First-principles data

## antifluorite Rb2O
WC results
mean atomic volume: 25.0 A^3/atom
measured: volume 25.52 Å³/atom (diffraction)